lonsdaleite (carbon) (P6₃/mmc, No. 194) | DFT (r2SCAN) | V/N: 6 Å3/atom; vs measured: volume 5.66 Å³/atom (diffraction)
orthorhombic Cl4 S1 Sc4 Se3 (Fmm2, No. 42), (001) biaxial strain, ε = -2% | r2SCAN+D3(BJ) | V/N: 24 Å3/atom
monoclinic ordered Ag₂AuTa₀.₅Nb₀.₅Se₃.₅S₀.₅ (Pm, No. 6) | DFT-PBEsol | V/N: 28 Å3/atom
rhombohedral YC₃O₆H₃ (R3m, No. 160) | DFT-PBEsol | V/N: 9 Å3/atom